DFT results

monoclinic lithium iron(III) diphosphate (LiFeP2O7) (P21), magnetic moments reversed on every other (001) plane by GGA-PBE → magnetization M 0.00 μ_B/atom
Ba3La2Bi3 (P-4m2) by GGA-PBE → volume 41.6 A^3/atom
rhombohedral AlBiFe2O6 (R3) by CHGNet 0.3.0 (machine-learned potential) → K0 134 GPa
tetragonal Cu2GeO4 (I-42m) by SevenNet-l3i5 (machine-learned potential) (remark: doubtful: it relaxed to a cell whose proportions differ from the given one's by over 8%) → volume 12.5 A^3/atom
rhombohedral gadolinium orthogallate (GdGaO3) (R3c) by PBE+U → magnetization M 1.40 μ_B/atom
hexagonal hafnium monosulfide (HfS) (P63mc) by r²SCAN → formation energy per atom -1.18 eV/atom
cubic SrTiO3 (Pm-3m), +1.6% biaxial strain in the (001) plane by GGA-PBE → volume 12.5 A^3/atom [experiment: unstrained SrTiO3 (Pm-3m): volume 11.91 Å³/atom (diffraction)]
tetragonal Sr2HfTaO6 (P4/mmm) by SevenNet-0 (machine-learned potential) → K0 162 GPa
monoclinic TaPtSe4 (C2/m), under 4 GPa pressure by PBE+D3(BJ) → maximum first-shell bond length around tantalum 2.575 Å, volume strain εV -7.489 %
antifluorite dipotassium telluride, under +4.5% shear between [001] and [110] by GW (G0W0@PBE) → computed minimum vertical band gap 3.980 eV
orthorhombic ZrPtCo5Ge6 (Cmm2) by SCAN (remark: doubtful: it includes the strain energy of another functional's geometry) → formation energy per atom -0.34 eV/atom
tetragonal CuZn2ScSe4 (I-42m), under biaxial strain of -3% in the (001) plane by optB86b-vdW → volume 23.2 A^3/atom
Bi4S3Te3, isolated sheet by GGA-PBEsol → conduction-band effective mass 0.11 m_0
rhombohedral Ti3HfCN3 (R3m) by GFN1-xTB (tight binding) → single-crystal elastic constant C44 109.0 GPa
BiSbS3, isolated sheet, under an in-plane biaxial strain of +1.6% by HSE06@PBE → computed minimum vertical band gap 1.685 eV
tetragonal InGaAl2N4 (I-4), under 7.5 GPa pressure by r²SCAN → mean clamped-ion dielectric constant 5.068
wurtzite CdTe (P63mc), +0.5% uniaxial strain along [1-100] by r2SCAN0 → computed minimum vertical band gap 2.600 eV [experiment: CdTe (P63mc): band gap 1.47 eV (film, UV-Vis absorption)]
monoclinic Ta3Nb3AsP5 (Cm), [001] axis strained uniaxially by -1.2% by PET-MAD-S 1.6 (machine-learned potential) → volume 16.0 A^3/atom
cubic CsKTeCl6 (F-43m), [110] axis strained uniaxially by +1% by GGA-PBEsol (remark: doubtful) → conduction-band effective mass 0.66 m_0
LiAlO2 (P41212), +1% biaxial strain in the (001) plane by GGA-PBEsol → conduction-band effective mass 0.47 m_0
cubic indium digermanate, under biaxial strain of +0.5% in the (110) plane by MACE-MPA-0 (machine-learned potential) → E_strain 0.490 meV per atom, direction-averaged in-plane stress σip (positive for tension) 1.429 GPa
orthorhombic PbSrZr2O6 (Pmm2) by GGA-PBE → minimum optical phonon frequency ω_min at the Γ point (imaginary modes negative) 49.95 1/cm
L12 PtNi3, under 2 GPa pressure by TPSS → electronic DOS in a window of about ±0.2 eV centered on the Fermi energy 1.471 states/eV per atom, average electron speed at the Fermi level 2.669 10⁵ m/s, spin polarization near the Fermi level -65.82 %, maximum spin magnetic moment on a single atom 0.725 Bohr magnetons
monoclinic GaAl3B2As6 (Cm), under biaxial strain of -1.5% in the (001) plane by rSCAN → conduction-band effective mass 0.24 m_0